Task: estimate the r²SCAN result for MgPb2ZnSe4 (P-42m, tetragonal).
Answer: cell volume per atom 31.4 A^3/atom

Q: What does r²SCAN give for ordered Zn0.75Cd0.25As2 (P-3m1, trigonal)?
A: The cell volume per atom is 19.7 A^3/atom.

Task: estimate the LDA result for Ga3In2Bi5 (I-4m2) (+2.4% biaxial strain in the (100) plane).
Answer: cell volume per atom 33.9 A^3/atom

Q: What does r²SCAN give for AgCuIn2S4 (I-4, tetragonal)?
A: The cell volume per atom is 22.8 A^3/atom.

Q: What does optB88-vdW give for HfSnSe2Te2 (P3m1, trigonal)?
A: The cell volume per atom is 30.1 A^3/atom.

Q: What does SG4 give for Sr4ZnIn (P4/mmm)?
A: The cell volume per atom is 37.5 A^3/atom.

Q: What does mBEEF give for Ag2GaBSe2S2 (C2, monoclinic)?
A: The cell volume per atom is 20.6 A^3/atom.

Task: estimate the GGA-PBEsol result for Ag6InSn (P-6m2).
Answer: cell volume per atom 18.0 A^3/atom

Q: What does GGA-PBEsol give for La2NiZn (Fm-3m, cubic)?
A: The cell volume per atom is 23.2 A^3/atom.

Task: estimate the AM05 result for rutile VO2 (P42/mnm, tetragonal) (at 4.5 GPa).
Answer: cell volume per atom 9.5 A^3/atom
As measured, VO2 (P42/mnm) at ambient pressure has a volume of 9.77 Å³/atom (diffraction).

Q: What does PET-OMat-S (machine-learned potential) give for LiBTiO4 (I-4, tetragonal)?
A: The cell volume per atom is 11.2 A^3/atom.

Q: What does OFR2 give for TiTaC2 (P-3m1, trigonal)?
A: The cell volume per atom is 10.6 A^3/atom.

Q: What does HSE give for CsRbPtH2 (R3m)?
A: The cell volume per atom is 30.9 A^3/atom.

Task: estimate the r²SCAN result for InAl3 (C2/m).
Answer: cell volume per atom 18.5 A^3/atom

Task: estimate the r²SCAN result for ordered W1.5Mo1.5Ru (P-4m2, tetragonal).
Answer: cell volume per atom 15.3 A^3/atom

Q: What does HSE06+D3(BJ) give for TaPt2SSe5 (P3m1, trigonal) (at 2 GPa)?
A: The cell volume per atom is 19.0 A^3/atom.

Q: What does vdW-DF-C09 give for Cs6Au4BrCl (I4/mmm, tetragonal)?
A: The cell volume per atom is 34.8 A^3/atom.

Task: estimate the HISS result for Sr2Au3Ge (R-3m) (-0.75% biaxial strain in the (0001) plane).
Answer: cell volume per atom 22.8 A^3/atom

Task: estimate the r²SCAN result for Ga4Al2N4SbP (Cm, monoclinic) (+1.5% biaxial strain in the (100) plane).
Answer: cell volume per atom 15.0 A^3/atom

Task: estimate the r²SCAN+rVV10 result for V2InN (P63/mmc).
Answer: cell volume per atom 12.9 A^3/atom

Task: estimate the rVV10 result for Sn6TeSe3 (Amm2).
Answer: cell volume per atom 31.0 A^3/atom

Q: What does GGA-PBEsol give for Ta3Nb2Au (P4/mmm, tetragonal)?
A: The cell volume per atom is 17.5 A^3/atom.

Task: estimate the HISS result for LaAgTe2 (P212121, orthorhombic).
Answer: cell volume per atom 33.3 A^3/atom

Q: What does r²SCAN give for TiSe (P63/mmc, hexagonal)?
A: The cell volume per atom is 17.2 A^3/atom.
When TiSe (P63/mmc) is measured, the volume is 17.06 Å³/atom (diffraction).

Q: What does SevenNet-l3i5 (machine-learned potential) give for BaCuCrAs2 (I-4m2, tetragonal)?
A: The cell volume per atom is 22.1 A^3/atom.

Task: estimate the SOGGA result for CaPtSi2 (P63/mmc, hexagonal).
Answer: cell volume per atom 17.5 A^3/atom

Q: What does PET-OMAD-S (machine-learned potential) give for CaZn2In (Fm-3m, cubic)?
A: The cell volume per atom is 19.7 A^3/atom.

Q: What does LDA give for K4H2ClBr (P2/m, monoclinic) (at 6 GPa)?
A: The cell volume per atom is 20.7 A^3/atom.

Q: What does r²SCAN give for K2MgH3F (Immm, orthorhombic) (at 4.5 GPa)?
A: The cell volume per atom is 13.8 A^3/atom.

Q: What does r²SCAN give for LaNiP (I41md, tetragonal)?
A: The cell volume per atom is 19.1 A^3/atom.

Q: What does LDA give for YZrP2 (R-3m, rhombohedral)?
A: The cell volume per atom is 19.4 A^3/atom.

Q: What does r²SCAN give for zinc-blende MgSe (F-43m)?
A: The cell volume per atom is 26.2 A^3/atom.